{"formula": "GeSi3", "sg": "R3m", "case": "at 3 GPa", "xc": "DFT-PBEsol", "remark": "without LO-TO splitting", "top optical phonon [cm⁻¹]": 509, "measured": "Si0.75Ge0.25 (diamond-type random alloy, Fd-3m): highest zone-centre phonon 502 cm⁻¹ (film, 300 K, Raman scattering)"}
{"formula": "BaAl2HfO6", "sg": "P4/mmm, tetragonal", "case": "external pressure of 10 GPa", "xc": "PET-MAD-S 1.6 (machine-learned potential)", "remark": "without LO-TO splitting", "top optical phonon [cm⁻¹]": 921}
{"formula": "In3PSb2", "sg": "I-4m2", "xc": "PET-MAD-S 1.6 (machine-learned potential)", "remark": "without LO-TO splitting", "top optical phonon [cm⁻¹]": 275}
{"formula": "ordered In0.5Al0.5Sb", "sg": "R3m, rhombohedral", "xc": "vdW-DF", "remark": "without LO-TO splitting", "top optical phonon [cm⁻¹]": 291}
{"formula": "CaMgAsI", "sg": "Pmm2, orthorhombic", "case": "biaxially strained by +3% in the (001) plane", "xc": "PBE+D3(BJ)", "remark": "without LO-TO splitting", "top optical phonon [cm⁻¹]": 333}
{"formula": "chalcopyrite cadmium germanium arsenide", "sg": "I-42d, tetragonal", "case": "biaxially strained by +0.75% in the (001) plane", "xc": "DFT-r2SCAN", "remark": "without LO-TO splitting", "top optical phonon [cm⁻¹]": 260, "measured": "unstrained CdGeAs2 (I-42d): highest zone-centre phonon 273.7 cm⁻¹ (room-temperature micro-Raman)"}
{"formula": "RuCu2", "sg": "Fm-3m, cubic", "xc": "DFT-PBE", "remark": "without LO-TO splitting", "top optical phonon [cm⁻¹]": 214}
{"formula": "V5CN4", "sg": "I4/m, tetragonal", "xc": "GFN1-xTB (tight binding)", "remark": "without LO-TO splitting", "top optical phonon [cm⁻¹]": 526}
{"formula": "Li6AsO5Cl", "sg": "F-43m, cubic", "xc": "DFT-PBEsol", "remark": "without LO-TO splitting", "top optical phonon [cm⁻¹]": 812}
{"formula": "BaSrNb2O6", "sg": "Fm-3m", "xc": "SevenNet-0 (machine-learned potential)", "remark": "without LO-TO splitting", "top optical phonon [cm⁻¹]": 716}
{"formula": "sodium thioarsenate (Na3AsS4)", "sg": "P-43m, cubic", "xc": "DFT-PBEsol", "remark": "without LO-TO splitting", "top optical phonon [cm⁻¹]": 412}
{"formula": "HfVN2", "sg": "P-6m2", "case": "+1.2% biaxial strain in the (0001) plane", "xc": "DFT-PBEsol", "remark": "without LO-TO splitting", "top optical phonon [cm⁻¹]": 662}
{"formula": "Mg2PCl", "sg": "P-6m2, hexagonal", "xc": "PET-OMat-S (machine-learned potential)", "remark": "without LO-TO splitting", "top optical phonon [cm⁻¹]": 322}
{"formula": "ordered Cd0.5Zn0.5S", "sg": "P-4m2, tetragonal", "case": "constrained to the CdZnSe2 lattice", "xc": "Stillinger-Weber (force field)", "remark": "without LO-TO splitting", "top optical phonon [cm⁻¹]": 396}
{"formula": "ordered Mg0.5Zn0.5Se", "sg": "R3m, rhombohedral", "xc": "DFT-PBE", "remark": "without LO-TO splitting", "top optical phonon [cm⁻¹]": 283}
{"formula": "ZrWS4", "sg": "Pc, monoclinic", "xc": "GFN1-xTB (tight binding)", "remark": "without LO-TO splitting", "top optical phonon [cm⁻¹]": 390}
{"formula": "ordered Ba0.5Ca0.5O", "sg": "P4/mmm, tetragonal", "xc": "rigid-ion Morse (force field)", "remark": "without LO-TO splitting", "top optical phonon [cm⁻¹]": 489}
{"formula": "ZrSnSe3Te", "case": "two-dimensional (2D) nanosheet, in-plane strain: +3%, biaxial", "xc": "DFT (LDA)", "remark": "without LO-TO splitting", "top optical phonon [cm⁻¹]": 244}
{"formula": "SiGe", "sg": "Pm", "case": "-2% uniaxial strain along [001]", "xc": "MACE-MPA-0 (machine-learned potential)", "remark": "without LO-TO splitting", "top optical phonon [cm⁻¹]": 411, "measured": "Si0.5Ge0.5 (diamond-type random alloy, Fd-3m): highest zone-centre phonon 490 cm⁻¹ (film, 300 K, Raman scattering)"}
{"formula": "HfZr2TiSe8", "sg": "Amm2, orthorhombic", "xc": "SevenNet-l3i5 (machine-learned potential)", "remark": "without LO-TO splitting", "top optical phonon [cm⁻¹]": 296}
{"formula": "TaNb3C2N2", "sg": "I4/mmm, tetragonal", "case": "biaxially strained by -1.5% in the (001) plane", "xc": "DFT-PBEsol", "remark": "without LO-TO splitting", "top optical phonon [cm⁻¹]": 642}
{"formula": "Zn2SSe", "sg": "P3m1", "case": "+1% biaxial strain in the (0001) plane", "xc": "DFT-PBE", "remark": "without LO-TO splitting", "top optical phonon [cm⁻¹]": 282}
{"formula": "TiTaC2", "sg": "Pmmn, orthorhombic", "case": "+4.5% [001]/[100] shear strain", "xc": "DFT-PBEsol", "remark": "without LO-TO splitting", "top optical phonon [cm⁻¹]": 724}
{"formula": "InGa3As3Bi", "sg": "Amm2", "xc": "DFT-PBEsol", "remark": "without LO-TO splitting", "top optical phonon [cm⁻¹]": 247}
{"formula": "Hf2AgCd", "sg": "P4mm", "case": "+1.5% biaxial strain in the (001) plane", "xc": "DFT-PBE", "remark": "doubtful: differences from other cells or methods may come from unequal k-meshes, smearings or other settings; without LO-TO splitting", "top optical phonon [cm⁻¹]": 156}
{"formula": "copper antimony diselenide (CuSbSe2)", "sg": "R-3m, rhombohedral", "xc": "SevenNet-0 (machine-learned potential)", "remark": "without LO-TO splitting", "top optical phonon [cm⁻¹]": 154, "measured": "CuSbSe2 (Pnma): highest zone-centre phonon 223.1 cm⁻¹ (film, far-infrared FTIR)"}
{"formula": "rock-salt thallium(I) iodide", "xc": "DFT-PBEsol", "remark": "without LO-TO splitting", "top optical phonon [cm⁻¹]": 57, "measured": "TlI (CsCl type, Pm-3m): zone-centre TO phonon 52 cm⁻¹"}
{"formula": "zinc metastannate (ZnSnO3)", "sg": "R32, rhombohedral", "xc": "SevenNet-l3i5 (machine-learned potential)", "remark": "without LO-TO splitting", "top optical phonon [cm⁻¹]": 621}
{"formula": "ordered GaTe0.5Se0.5", "sg": "R3m, rhombohedral", "xc": "PET-OMAD-S+D3(BJ) (machine-learned potential)", "remark": "without LO-TO splitting", "top optical phonon [cm⁻¹]": 294}
{"formula": "Ag3CuCo2Sn2", "sg": "Amm2, orthorhombic", "xc": "PET-OMat-S (machine-learned potential)", "remark": "without LO-TO splitting", "top optical phonon [cm⁻¹]": 190}
{"formula": "B1 titanium monocarbide", "xc": "PET-OMat-S (machine-learned potential)", "remark": "without LO-TO splitting", "top optical phonon [cm⁻¹]": 467}
{"formula": "wurtzite indium(III) phosphide", "sg": "P6_3mc, hexagonal", "xc": "DFT-r2SCAN", "remark": "without LO-TO splitting", "top optical phonon [cm⁻¹]": 332, "measured": "InP (zincblende, F-43m): highest zone-centre phonon 308.2 cm⁻¹ (4.2 K, quoted from earlier work)"}